r2SCAN meta-GGA run on Al₂BP₃O₁₂ (C2, monoclinic) finished: volume = 15.3 Å³/atom
r2SCAN meta-GGA run on TiCoIrBe (F4̄3m, cubic) finished: volume = 12.0 Å³/atom
r2SCAN meta-GGA run on RbCo2As2 (I4/mmm) finished: volume = 20.2 Å³/atom
r2SCAN meta-GGA run on ThO (Fm3̄m, cubic) finished: volume = 16.4 Å³/atom
r2SCAN meta-GGA run on Ti₂Os (I4/mmm, tetragonal) finished: volume = 15.3 Å³/atom
rev-vdW-DF2 run on (HF)3(NF3) (R3) finished: volume = 12.3 Å³/atom
HSE06 hybrid DFT run on Ca₂IrH₆ (Fm3̄m, cubic) finished: volume = 10.5 Å³/atom
r2SCAN meta-GGA run on rhombohedral LaMnO₃ finished: volume = 12.0 Å³/atom; vs observed: volume = 11.80 Å³/atom (diffraction)
r²SCAN+rVV10 run on Rb₂SiP₂ (Ibam, orthorhombic) finished: volume = 29.2 Å³/atom
r²SCAN+rVV10 run on In2N (P3m1) finished: volume = 19.2 Å³/atom
r²SCAN+rVV10 run on TlF (F4̄3m, cubic) finished: volume = 26.6 Å³/atom; vs observed: TlF (Pma2): volume = 20.52 Å³/atom (diffraction)
r2SCAN meta-GGA run on CsSb₃O₄I₂ (P1, triclinic) finished: volume = 27.1 Å³/atom
GGA-PBEsol run on YbAuSb (P6₃mc, hexagonal) finished: volume = 23.2 Å³/atom; vs observed: volume = 23.99 Å³/atom (diffraction)
rev-vdW-DF2 run on pilsenite (Bi4Te3) (R-3m) finished: volume = 34.7 Å³/atom; vs observed: volume = 34.22 Å³/atom (diffraction)
r²SCAN+rVV10 run on Tl₂Hg₃SeS₃ (Cc, monoclinic), non-spin-polarized finished: volume = 26.1 Å³/atom
HSE06 hybrid DFT run on NaAcO2 (I41/amd) finished: volume = 18.2 Å³/atom
GGA-PBEsol run on tetragonal GeP (I4mm, tetragonal) finished: volume = 17.5 Å³/atom; vs observed: GeP (C2/m): volume = 20.75 Å³/atom (90 K, diffraction)
r2SCAN meta-GGA run on Na₃Tl₅Sb (P6₃/mcm, hexagonal) finished: volume = 28.1 Å³/atom
r2SCAN meta-GGA run on LiGe₂N₃ (Cmc2₁, orthorhombic) finished: volume = 11.0 Å³/atom
GGA-PBEsol run on YPdIn₂ (Cmcm, orthorhombic) finished: volume = 21.4 Å³/atom
r2SCAN meta-GGA run on VIr₂B₂ (Cc, monoclinic) finished: volume = 10.8 Å³/atom
r2SCAN meta-GGA run on LaOsN₂ (P4/mmm, tetragonal) finished: volume = 14.3 Å³/atom
r²SCAN+rVV10 run on BiCl₃ (Immm, orthorhombic) finished: volume = 29.7 Å³/atom; vs observed: BiCl3 (Pna21): volume = 27.58 Å³/atom (diffraction)
r²SCAN+D4 run on Ge2Sb2Te5 (P3m1) finished: volume = 30.6 Å³/atom